MACE-MPA-0 (machine-learned potential) gives K2CsOBr (No. 123) (remark: without LO-TO splitting) a highest zone-center phonon frequency of 210 cm⁻¹.
vdW-DF-cx predicts that SrGeO3 (Pm-3m) (at 10 GPa) has a volume of 10.8 Å³ per atom. In the lab, SrGeO3 (C2/c) at ambient pressure shows a volume of 15.91 Å³/atom (293 K, diffraction).
optB86b-vdW gives Ir2MnGa (P4/mmm) a formation energy of -0.27 eV per atom.
r2SCAN meta-GGA gives BaSrAgBi (No. 216) a volume of 34.9 Å³ per atom.
HSE06 hybrid DFT predicts that TaTi2SiC4 (No. 156) (-2.4% uniaxial strain along [0001], other dimensions held) (remark: without LO-TO splitting) has a highest zone-center phonon frequency of 798 cm⁻¹.
HSE06+BSE gives Fr2NaTlF6 (Fm-3m) a binding energy of the lowest direct exciton of 1.817 eV, an energy of the lowest bright exciton of 4.034 eV and a refractive index at 589 nm with excitons of 1.684.
PET-OMat-S (machine-learned potential) predicts that YSc2InN4 (Pmmm) has a volume of 12.8 Å³ per atom.
HSE06+BSE predicts that monoclinic AlGaO3 has a refractive index at 589 nm with excitons of 1.832.
r2SCAN meta-GGA gives ScTiW4 (No. 216) (on the lattice of ScTiFe4) a mean distance to the nearest neighbour of 2.597 Å and a mean distance from the W site to its 6 nearest neighbours of 2.456 Å.
HSE06 hybrid DFT gives Ga2PAs (No. 8) a lattice constant a of 14.63 Å, a lattice constant b of 3.929 Å, a lattice constant c of 9.387 Å, a density of 4.710 g/cm³, a mean distance to the nearest neighbour of 2.390 Å and a β of the conventional cell of 105.8 °.
TASK predicts that InPS3 (No. 12) has a calculated band gap of 0.75 eV.
r2SCAN meta-GGA gives ZrTiGe2Sb2 (No. 99) a formation energy of -0.54 eV per atom.
r2SCAN meta-GGA gives Au8SeF6 (No. 148) (on the lattice of Au8SF6) (remark: without LO-TO splitting) a highest zone-center phonon frequency of 368 cm⁻¹.
DFT (PBEsol) gives CdHg4Zn3S8 (No. 156) an elastic constant C44 of 17.27 GPa, a Poisson's ratio (Hill average) of 0.360, a longitudinal speed of sound in a polycrystal of 3.830 km/s, a transverse speed of sound in a polycrystal of 1.790 km/s and an elastic Debye temperature of 211.4 K.
N12 predicts that hexagonal WSi2 (No. 180) (-0.8% uniaxial strain along [11-20]) has an energy relative to the unstrained cell of 1.072 meV/atom and a uniaxial stress, positive in tension of -2.993 GPa.
DFT (PBEsol) predicts that SnHg2ZnTe4 (No. 160) has a calculated smallest direct gap of 0.342 eV.
DFT (PBEsol) gives Zr2Pt2GaP (I-42d) a lowest optical phonon at the zone centre (negative if imaginary) of 82.20 cm⁻¹.
r2SCAN meta-GGA predicts that IrPtCu2 (P4mm) has a volume of 13.2 Å³ per atom.
SevenNet-0 (machine-learned potential) predicts that ZrTi2B2 (No. 139) has an elastic constant C44 of 75.63 GPa, a Poisson's ratio (Hill average) of 0.281, a longitudinal speed of sound in a polycrystal of 6.496 km/s, a transverse speed of sound in a polycrystal of 3.583 km/s and an elastic Debye temperature of 505.3 K.
r2SCAN+rVV10 gives La2Co2AlSi (P4mm) a volume of 20.3 Å³ per atom.
DFT (PBEsol) gives InGaAlP3 (C2221) a hole mass (harmonic mean over directions) of 0.241 m_e, a shear modulus (Hill average) of 42.48 GPa, a Young's modulus (Hill average) of 108.0 GPa, a Poisson's ratio (Hill average) of 0.272 and a Vickers hardness (empirical estimate) of 6.414 GPa.
DFT (PBEsol) gives InGa3AlAs2Sb3 (Cm) (at 6 GPa) a volume of 24.9 Å³ per atom.
vdW-DF3-opt2 gives MgCdTe2 (No. 123) (remark: without LO-TO splitting) a highest zone-center phonon frequency of 144 cm⁻¹.
rVV10 gives SnGeSeTe (No. 26) a bulk modulus of 26 GPa.
HSE06 hybrid DFT gives Ti2Co3NiAl6 (No. 107) a density of states within about 0.4 eV of the Fermi level of 0.333 states/eV per atom.
PET-OMAD-S (machine-learned potential) predicts that MoPd2Ir (No. 63) has a transverse speed of sound in a polycrystal of 2.644 km/s and an elastic Debye temperature of 362.3 K.
BEEF-vdW gives cubic Laves phase TaCr2 (-2% uniaxial strain along [111]) a density of states within about 0.2 eV of the Fermi level of 1.032 states/eV per atom, an energy relative to the unstrained cell of 4.126 meV/atom and a uniaxial stress, positive in tension of -4.748 GPa.
DFT-LDA gives SnSi9 (I-4) (on the lattice of GeSi9) a calculated smallest direct gap of 1.045 eV.
DFT (PBEsol) gives NbRu2Cu (P4/mmm) (remark: without LO-TO splitting) a highest zone-center phonon frequency of 237 cm⁻¹.
SOGGA gives SnAgGe (No. 216) a formation energy of 0.11 eV per atom.
r2SCAN meta-GGA gives Ca2RhNiGe2 (P-4m2) a resistivity from phonons at 300 K (in the basal plane) of 42.05 μΩ cm, a resistivity from phonons at 300 K (along c) of 62.51 μΩ cm, an electron-phonon coupling constant λ of 0.547 and an electrons' mean free path at 300 K of 3.418 nm.
r2SCAN+rVV10 gives r-BN a volume of 8.7 Å³ per atom. As measured, BN (F-43m) has a volume of 5.91 Å³/atom (diffraction).